Calculated properties

Experiment gives Co (fcc, Fm-3m) a work function of 5 eV. LDA predicts that a (110) slab of Co (Fm-3m) (7.4 Å slab) has a work function Φ of 4.75 eV.
Measurements on SnS (Pnma) find a smallest direct gap of 1.3 eV (orthorhombic, bulk). HSE06@PBE gives alpha-SnS (Pnma) a computed Eg (direct) of 1.591 eV.
In the lab, TaS2 (P63/mmc) shows a formation enthalpy of -354 kJ/mol, or -1.223 eV/atom (powder, Kubaschewski's thermochemical tables). LDA gives 2H-TaS2 (P63/mmc) (remark: doubtful: it includes the strain energy of another functional's geometry) a formation enthalpy of -1.22 eV atom⁻¹.
PBE+D3(BJ) predicts that a two-dimensional (2D) nanosheet of Nb2PdS6 (C2/m) (2-layer stack) has a work function Φ of 5.62 eV.
LDA+U gives fluorine on the oxygen site in O2Ti (Fd-3m) (25% F-doped) a total spin moment per cell of 1 μ_B and a maximum atom-resolved spin moment of 0.379 μ_B.
PBE gives a neutral nitrogen vacancy (site 2 of 8) in Ge4N8SiSn (P1) (28-atom simulation cell) a computed energy gap between occupied and unoccupied states of 0.000 eV.
SevenNet-0 (machine-learned potential) predicts that CdMg3Se6Zn2 (P3m1) has a modulus of rigidity (Hill average) of 16.28 GPa, a VRH Young's modulus of 43.81 GPa, a second-order elastic constant C11 of 69.90 GPa, a second-order elastic constant C12 of 38.06 GPa, a second-order elastic constant C13 of 32.33 GPa and a second-order elastic constant C33 of 81.07 GPa.
PBEsol predicts that O4TiW (P-42_1m) (remark: doubtful: it includes the strain energy of another functional's geometry) has a formation enthalpy of -2.50 eV atom⁻¹.
PET-OMAD-S (machine-learned potential) gives a neutral Se vacancy in PdSeS (P21/c) (24-atom cell, from the pure elements) an energy of formation of 1.86 eV.
r2SCAN predicts that a neutral In-on-Al antisite in Al3InP4 (P-43m) (32-atom cell) has a computed width of the largest electronic gap close to EF of 1.956 eV and a computed energy gap between occupied and unoccupied states of 1.956 eV.
GFN1-xTB (tight binding) gives a neutral germanium vacancy (site 5 of 7) in CGe7 (P3m1) (32-atom simulation cell) a density of states N(E) averaged over approximately EF ± 0.4 eV of 0.247 states/eV per atom.
AM05 predicts that a (11-20) slab of HgN2Ti (P3m1) (6.9 Å slab) has a surface energy per unit area of 1.19 J/m2.
PBEsol gives RuCuAl4 (R-3m) a unit cell dimension a of 4.080 Å and a c lattice constant of 20.27 Å.
PBE+D3(BJ) predicts that a two-dimensional (2D) nanosheet of MoS4Sn (Cm) (2-layer stack) has a cleaving energy of 0.48 J/m2.
MACE-MPA-0 (machine-learned potential) predicts that a neutral Ge interstitial in beta-Ge3N4 (P63/m) (28-atom cell, Ge-rich) has an energy of formation of 3.30 eV.
rSCAN predicts that Co3GeSi3Ti2 (Amm2) has a density of states N(E) averaged over approximately EF ± 0.4 eV of 0.703 states/eV per atom.
r2SCAN predicts that the (100) surface of WMoSi4 (Cmmm) (11.2 Å film) has a surface energy per unit area of 2.37 J/m2.
PBE+D3(BJ) gives tellurium on the selenium site in Se2Ta (P6_3/mmc) (substitution level 1/16) (remark: doubtful) a density of states N(E) averaged over approximately EF ± 0.4 eV of 0.647 states/eV per atom.
LDA predicts that indium on the lithium site in AuLiSn2 (P-3m1) (substitution level 1/9) has a density of states N(E) averaged over approximately EF ± 0.4 eV of 0.327 states/eV per atom.
PET-MAD-S 1.6 (machine-learned potential) gives Cs2S3 (Cmc2_1) a formation enthalpy of -1.03 eV atom⁻¹.
LDA predicts that a two-dimensional (2D) nanosheet of GeSe8Sn3 (P-3m1) (2-layer stack) has a conduction band minimum below the vacuum level of 5.70 eV.
WC gives a (11-20) slab of HgMgSe2 (P3m1) (4.3 Å slab) a conduction band minimum below the vacuum level of 3.70 eV.
r2SCAN predicts that a (001) slab of orthorhombic BaBr2 (4.9 Å slab) has an IP of 7.72 eV.
r2SCAN gives AlC2InTi6 (P4/mmm) (remark: doubtful: the average over energy may be far from the value at the Fermi level itself, and can even change the other way) a density of states N(E) averaged over approximately EF ± 0.4 eV of 0.620 states/eV per atom.
PBE gives NbO8Sc2Ta (P2) an average bond length from Sc to its 6 closest atoms of 2.133 Å.
Experimentally, As2CaCo2 (I4/mmm) has an ordered moment of 0.37 μB (for Co, 10 K, saturation magnetisation). r2SCAN gives As2CaCo2 (I4/mmm) a density of states N(E) averaged over approximately EF ± 0.4 eV of 0.496 states/eV per atom, a spin polarization near the Fermi level of 8.67 % and a maximum atom-resolved spin moment of 0.808 μ_B.
Experimentally, the (110) surface of InP (F-43m) has an ionisation energy of 5.85 eV ((110) face, photoemission). PBEsol gives a (110) slab of zinc-blende InP (12.5 Å slab) an IP of 5.19 eV.
PBE+D3(BJ) predicts that a two-dimensional (2D) nanosheet of S2Se2SnTa (Pm) (1L) has a nearest-neighbor distance averaged over all atoms of 2.533 Å, a geometric thickness (center to center of the outermost atoms) of 3.147 Å, a unit cell dimension a of 3.596 Å and a b of 6.611 Å.
PBE+D3(BJ) predicts that a two-dimensional (2D) nanosheet of HfS3SeZr (Pm) (2-layer stack) has a nearest-neighbor distance averaged over all atoms of 2.561 Å, a geometric thickness (center to center of the outermost atoms) of 8.959 Å and an average interlayer distance d of 5.875 Å.
PBE gives HfW4Zr (F-43m) a unit cell dimension a of 7.634 Å.
Measurements on the (110) surface of AlSb (F-43m) find an ionisation energy of 5.22 eV (single crystal, (110) face, 2e+17 carriers per cm³, 300 K, p-type, photoemission threshold). PBEsol predicts that a (110) slab of zinc-blende AlSb (4.4 Å slab) has an IP of 5.20 eV.
r2SCAN predicts that a neutral barium vacancy in melilite-type Ba2Ge2O7Zn (24-atom supercell, referenced to the pure elements) has an energy of formation of 10.76 eV.